According to DFT (PBEsol), BiTe [R-3m] (+2.25% biaxial strain parallel to (0001)) has a lattice constant a of 4.888 Å, a lattice constant c of 9.275 Å, a density of 8.738 g/cm³, a mean distance to the nearest neighbour of 3.218 Å, a shortest distance from Te to its first shell of neighbours of 3.218 Å and a longest distance from Te to its first shell of neighbours of 3.218 Å. Experiment gives unstrained BiTe (tsumoite, P-3m1) a density of 8.23 g/cm³.
According to PET-OMat-S (machine-learned potential), PbZn2PAs [P4mm] has a formation energy of 0.0 eV per atom.
According to DFT (PBE), beta-NaS [P63/mmc] (-1% uniaxial strain along [0001]) has a volume of 22 Å³ per atom. Measurements on unstrained NaS (R-3m) find a volume of 26.23 Å³/atom (diffraction).
At the HSE06@PBE level, NaLiTaNbO6 [R3] (-1.6% biaxial strain parallel to (0001)) shows a computed smallest direct gap of 5.218 eV.
At the RPBE level, rutile GeO2 (-1% biaxial strain parallel to (001)) shows a hole mass (harmonic mean over directions) of 1.363 m_e, an energy relative to the unstrained cell of 1.690 meV/atom and a mean in-plane stress, positive in tension of -2.634 GPa.
According to r2SCAN meta-GGA, PdIr [R-3m] has a computed band gap of 0.0 eV.
According to MS2, TaW2MoP4 [Amm2] has a volume of 15 Å³ per atom.
At the PET-OMat-S+D3(BJ) (machine-learned potential) level, NbAs [I4_1md] (uniaxial strain ∥ [100]: +3%) shows an energy relative to the unstrained cell of 8.256 meV/atom and a uniaxial stress, positive in tension of 5.209 GPa.